With DFT-LDA, we obtain for Mg2TiGeO6 (R3) (-1% uniaxial strain along [0001]) a unit cell dimension a of 4.984 angstrom, a c-axis lattice parameter of 13.47 angstrom, a calculated density of 4.557 g/cm3, a mean nearest-neighbor separation of 1.887 angstrom, a smallest first-neighbour distance of magnesium of 2.012 angstrom and a largest Mg–ligand distance in the first coordination shell of 2.138 angstrom. Calculations on BaSrZr₂O₆ (#123) with DFT (PBE) yield a calculated energy band gap of 3.20 eV. Calculations on KScHf₂O₆ (#38) (at 15 GPa) with optB88-vdW yield a calculated energy band gap of 3.52 eV. With MACE-MPA-0 (machine-learned potential), we obtain for Li2TaNbO6 (C2) (+1.5% uniaxial strain along [010]) a volume of 12.8 Å³ per atom. With DFT (PBEsol), we obtain for a 2D form of CrSbS₃ (in-plane εxx = εyy = -1.2%) a magnetic moment of 0.60 μB per atom. Calculations on B2 TiZn with DFT (PBEsol) yield a calculated density of 6.312 g/cm3, a mean nearest-neighbor separation of 2.685 angstrom, a unit cell dimension a of 3.100 angstrom and an average Ti-site bond length (8 nearest neighbors) of 2.685 angstrom. As measured, it has a = 3.146 Å (B2 (CsCl type)). Calculations on FePtNi₂ (#164) with PET-OMat-S (machine-learned potential) yield a volume of 12.5 Å³ per atom. Calculations on Mn₂NCl (#6) with r2SCAN+rVV10 (remark: doubtful: it includes the strain energy of another functional's geometry) yield a heat of formation of -0.68 eV per atom. With GW (G0W0 from PBE), we obtain for YN (#216) a calculated energy band gap of 2.58 eV. Experimentally, YN (Fm-3m) has a band gap of 1.5 eV. With DFT (PBE), we obtain for PrLa3MnPt (I-4m2) a unit cell dimension a of 10.09 angstrom and a c-axis lattice parameter of 14.13 angstrom. Calculations on MgO (Fm-3m) with r2SCAN meta-GGA yield a heat of formation of -3.04 eV per atom. In experiments on it, the formation enthalpy is -146 kcal/mol (rock salt). With r2SCAN meta-GGA, we obtain for SrZn₂Ge₂ (#139) an electronic DOS in a window of about ±0.2 eV centered on the Fermi energy of 0.177 states/eV per atom. With DFT (PBE), we obtain for TiSnS (#156) a volume of 21.3 Å³ per atom. With HSE06 hybrid DFT, we obtain for BaCaZrTiO₆ (#216) a calculated lowest direct bandgap of 3.912 eV. With DFT (PBEsol), we obtain for LaCeH6 (R-3m) (-1.2% biaxial strain in the (11-20) plane) a magnetic moment of 0.13 μB per atom. Calculations on NiVTe₄ (#11) (ε_[010] = -2.4%, uniaxial) with DFT (PBEsol) yield a unit cell dimension a of 6.187 angstrom, a b lattice parameter of 3.497 angstrom, a c-axis lattice parameter of 13.15 angstrom, a calculated density of 7.265 g/cm3, a mean nearest-neighbor separation of 2.566 angstrom and a smallest first-neighbour distance of tellurium of 2.538 angstrom. With DFT (PBE), we obtain for GaAl₅N₅P (#156) a heat of formation of -0.97 eV per atom. With MACE-MPA-0 (machine-learned potential), we obtain for fcc Fe (remark: not the ground state) a volume of 10.3 Å³ per atom. Experiment gives Fe (Fm-3m) a volume of 11.89 Å³/atom (diffraction). With DFT-LDA, we obtain for zinc-blende GaSb (#216) (remark: without LO-TO splitting) a highest phonon wavenumber at q = 0 (without LO–TO splitting) of 230 cm^-1. In experiments on it, the highest zone-centre phonon is 225.6 cm⁻¹ (zinc blende, Raman scattering). With PBE0@PBE, we obtain for Mg₃N₂O₈ (#14) (uniaxially strained by +2% along [001], zero transverse strain) a calculated energy band gap of 7.79 eV. With GFN1-xTB (tight binding), we obtain for wurtzite GaN (#186) ((112̄0)-plane biaxial strain: +3.6%, cell clamped out of plane) a ΔE vs. the undeformed cell of 22.59 meV/atom and an average in-plane stress (σxx + σyy)/2 (tensile > 0) of 7.147 GPa. With r2SCAN meta-GGA, we obtain for TaMnFe₄ (#187) a magnetic moment of 1.92 μB per atom. Calculations on NiPd (#187) with DFT (PBEsol) yield a polycrystalline transverse sound velocity of 2.448 km s⁻¹ and a ΘD (elastic) of 351.1 K. Calculations on a 2D form of ZrSnS₂Se₂ (in-plane εxx = εyy = +1%) with r2SCAN meta-GGA yield an ionization potential (IP) of 6.62 eV. Calculations on SnMgO₂ (#11) with PBEsol+D3(BJ) yield a volume of 15.3 Å³ per atom. Calculations on Mg₂ZnO₃ (#164) with DFT (PBEsol) yield a volume of 9.5 Å³ per atom. Calculations on NaLiGa2Se4 (C2221) (+1.5% uniaxial strain along [010]) with r2SCAN+D3(BJ)-ATM yield a mh* (harmonic average over directions) of 0.769 mₑ. Calculations on vacancy-ordered double perovskite Rb₂SnCl₆ (ε_[110] = +3%, uniaxial) with PBE+D3(BJ) yield an electron band mass of 0.51 mₑ. Calculations on Sb₅AlAs₆ (#115) (at 6 GPa) with MS2 yield an electronic DOS in a window of about ±0.4 eV centered on the Fermi energy of 0.368 states/eV per atom. Calculations on fcc Pt (biaxial ε∥ = -0.5%, (001) plane) with PET-OMAD-S (machine-learned potential) yield a ΔE vs. the undeformed cell of 0.285 meV/atom and an average in-plane stress (σxx + σyy)/2 (tensile > 0) of -0.661 GPa. Calculations on HfMoCSi (#160) with DFT (PBEsol) yield a heat of formation of -0.45 eV per atom. Calculations on TiO₂ (#227) (biaxial ε∥ = +1.5%, (001) plane) with DFT (PBE) yield a frequency of the lowest Γ-point optical mode (negative values denote imaginary frequencies) of 49.92 cm^-1, a ⟨ε∞⟩ of 3.235, a static refractive index n(0) averaged over directions of 1.798 and a birefringence (ne − no) of -0.036. In experiments on unstrained TiO2 (phase not stated), the refractive index is 2.56. In experiments on unstrained TiO2 (rutile, P42/mnm), the electronic permittivity is 7.37 (weighted mean over directions) and the size of the birefringence is 0.287 (visible).